According to PET-OMAD-S (machine-learned potential), BiIn3O6 [R3] (+2% uniaxial strain along [11-20]) has a volume per atom of 13.6 A^3/atom. According to PBE+D3(BJ), CaH2 [P4/nmm] (at 16 GPa) has a volume per atom of 9.2 A^3/atom. In the lab, CaH2 (Pnma) at ambient pressure shows a volume of 12.23 Å³/atom (293 K, diffraction). At the GGA-PBEsol level, CdAl [Pm-3m] shows a volume per atom of 19.8 A^3/atom. At the DFT-LDA level, tin dioxide [#137] shows a volume per atom of 11.1 A^3/atom. Experimentally, SnO2 (P42/mnm) has a volume of 11.91 Å³/atom (diffraction). At the CHGNet 0.3.0+D3(BJ) (machine-learned potential) level, Cd₂SeSO₈ [#38] shows a volume per atom of 13.8 A^3/atom. At the GGA-PBEsol level, TaTi2N3 [Cm] shows a volume per atom of 9.9 A^3/atom. According to DFT-LDA, alpha-nickel(II) sulfide has a volume per atom of 12.5 A^3/atom. Measurements on NiS (P63/mmc) find a volume of 13.60 Å³/atom (diffraction). According to GGA-PBE, molybdenum phosphide [#109] has a volume per atom of 14.6 A^3/atom. In the lab, MoP (P-6m2) shows a volume of 14.35 Å³/atom (diffraction).